Simulation summary

crystal; symmetry; case; method; remark; work function Φ [eV]; lab value
orthorhombic Pd3Co3Fe; Imm2; (100) surface plane, 4.0 Å thick film; DFT-HSE06; -; 4.26; -
tetragonal NiFe2W; I-4m2; (100) surface plane, 5.4 Å thick film; DFT-HSE06; -; 4.33; -
RaMnSbF; P4/nmm; (100) surface, 9.0 Å film; HSE03; "not the ground state; doubtful: this k-mesh is coarse for a metal"; 2.50; -
tetragonal Zr4HfC4; I4/m; (101) surface plane, 11.8 Å thick film; r2SCAN+SOC; -; 2.87; -
monoclinic Sn4Cu2Ni; C2/m; (001) surface plane, 15.4 Å thick film; DFT-PBEsol; -; 4.19; -
monoclinic In2Ag6Au3; C2/m; (100) surface plane, 8.7 Å thick film; DFT-HSE06; -; 4.19; -
tetragonal PdHf4; I4/mmm; (110) surface plane, 4.5 Å thick film; DFT-r2SCAN; -; 3.90; -
orthorhombic Rh8ZrSb2; Immm; (001) surface plane, 12.1 Å thick film; DFT-r2SCAN; -; 4.81; -
tetragonal Pt2Ta; I4/mmm; (110) surface plane, 11.9 Å thick film; rMS-RPBEl; -; 4.82; -
TiHf3P4; -; thin (11-20)-oriented layer, approx. thickness 7 Å, Sb instead of the outermost P; WC; -; 4.15; -
monoclinic Pd5Se; C2/m; (100) surface plane, 3.8 Å thick film; DFT (LDA); -; 4.97; -
La4YSn3; I4/mcm; (101) surface, 8.3 Å film; DFT-PBEsol; -; 3.22; -
monoclinic Nb2Ta2HfC5; C2/m; (001) surface plane, 10.0 Å thick film; r2SCAN+SOC; -; 3.75; -
Rh4Ni3Ge; I4/mmm; (100) surface, 7.6 Å film; vdW-DF-C09; -; 4.94; -
monoclinic Nb2Hf2CN3; P2/m; (110) surface plane, 5.3 Å thick film; HISS; doubtful; 3.72; -
TaNb4Ga3; I4/mcm; (101) surface, 4.5 Å film; DFT-HSE06; -; 4.12; -
Au2Ca4Sr; -; thin (001)-oriented layer, around 8 Å in thickness, indices relative to the ordered structure's axes, outermost Ca exchanged for Ba; DFT-HSE06; doubtful: this k-mesh is coarse for a metal; 2.17; -
monoclinic HgGeSe; P2_1/m; (100) surface plane, 11.8 Å thick film; DFT-PBEsol; doubtful; 4.23; -
AuSn4Sb; C2/c; (001) surface, 8.8 Å film; WC; -; 4.09; -
RhNiAl2; Fm-3m; (110) surface, 8.3 Å film; DFT-PBEsol; -; 4.93; -
rock-salt TaC; -; (001) surface plane, 8.9 Å thick film; r2SCAN+rVV10; -; 3.54; work function = 4.3 eV ((001) face, experiment quoted from Aizawa)
orthorhombic AlAu2; Pnma; (100) surface plane, 10.2 Å thick film; DFT-HSE06; -; 4.62; -
rhombohedral Cr2Ti2CN3; R-3m; (11-20) surface plane, 5.9 Å thick film; TASK; doubtful; 3.49; -
Co5Ni2; -; (001) film, about 11 Å thick ({210} on the underlying cubic axes), with Ru for the outermost Co; HISS; doubtful: the run may have ended in a false, metastable or unconverged electronic or spin state; 3.99; -
tetragonal Fe2VNb; P4/mmm; (110) surface plane, 3.9 Å thick film; DFT (LDA); doubtful; 4.09; -
BSi2As; I-42d; (110) surface, 7.2 Å film; DFT-HSE06; doubtful; 4.71; -
RhY2Si2; -; thin (100)-oriented layer, around 13 Å in thickness, indices relative to the ordered structure's axes, outermost Y exchanged for Lu; N12; -; 3.31; -
tetragonal Al3GaLa; I4mm; (100) surface plane, 6.4 Å thick film; WC; -; 3.98; -
monoclinic Bi2SnAu2; P2_1/m; (010) surface plane, 4.3 Å thick film; DFT-HSE06; doubtful; 4.23; -
orthorhombic WV2TiN2; Imm2; (010) surface plane, 4.2 Å thick film; DFT-HSE06; doubtful; 3.75; -
orthorhombic Al3NiCoIr; Amm2; (010) surface plane, 6.2 Å thick film; DFT-PBEsol; -; 4.97; -
Sn4CuAuPd2; -; thin (10-10)-oriented layer, approx. thickness 11 Å, Pb instead of the outermost Sn; DFT-r2SCAN; -; 3.92; -